{"formula": "Hf2SrBaO6", "sg": "Imm2", "case": "at 20 GPa", "xc": "DFT (r2SCAN)", "cell length a [Å]": 5.652, "lattice constant b [Å]": 7.950, "cell parameter along the c axis [Å]": 5.708, "theoretical density [g/cm3]": 8.778, "mean nearest-neighbour distance [Å]": 2.118}
{"formula": "NaSbMn2O6", "sg": "P4mm", "xc": "DFT (r2SCAN)", "maximum atom-resolved spin moment [μ_B]": 2.870}
{"formula": "Sn5MgO6", "sg": "Cm", "xc": "r2SCAN+D3(BJ)", "m_e* [m0]": 0.33}
{"formula": "NiCl2", "case": "sheet, -1.2% biaxial strain in its plane", "xc": "DFT (r2SCAN)", "lowest zone-center optical phonon frequency (negative if imaginary) [cm^-1]": 172.8}
{"formula": "Mg2SiSe6S", "case": "ultrathin sheet, -0.75% biaxial strain in its plane", "xc": "DFT-PBE", "remark": "doubtful: the cells may differ in a second way, such as a distortion that only some of them made, so their differences needn't come from the stated change", "calculated minimum vertical band gap [eV]": 0.958}
{"formula": "β1-trinickel silicide", "xc": "DFT-PBE", "remark": "without LO-TO splitting", "highest optical phonon frequency at Γ [cm^-1]": 319}
{"formula": "Sn2CSi5", "sg": "Cmm2", "xc": "DFT (r2SCAN)", "mean atomic volume [Å³/atom]": 20.4}
{"formula": "SrAgSCl", "sg": "P4/nmm", "xc": "WC", "m_e* [m0]": 0.26}
{"formula": "Zn4SSe2Te", "sg": "Pmm2", "case": "-1% uniaxial strain along [100]", "xc": "MACE-MPA-0 (machine-learned potential)", "mean atomic volume [Å³/atom]": 24.2}
{"formula": "Hf2BiKO6", "sg": "Amm2", "case": "+2.4% biaxial strain in the (001) plane, other dimensions held", "xc": "DFT-PBE", "mean nearest-neighbour distance [Å]": 2.166, "shortest Bi nearest-neighbour distance [Å]": 2.158, "largest Bi–ligand distance in the first coordination shell [Å]": 2.493}
{"formula": "fcc titanium", "experiment": "Ti (P63/mmc): volume = 17.66 Å³/atom (diffraction)", "xc": "WC", "mean atomic volume [Å³/atom]": 16.7}
{"formula": "SiO2", "sg": "Pna21", "experiment": "SiO2 (phase not stated): density = 2.65 g/cm³ (crystalline)", "xc": "DFT-PBEsol", "cell length a [Å]": 5.104, "lattice constant b [Å]": 7.068, "cell parameter along the c axis [Å]": 5.059, "theoretical density [g/cm3]": 2.187, "mean nearest-neighbour distance [Å]": 1.620, "shortest Si–X distance (X any atom) [Å]": 1.619}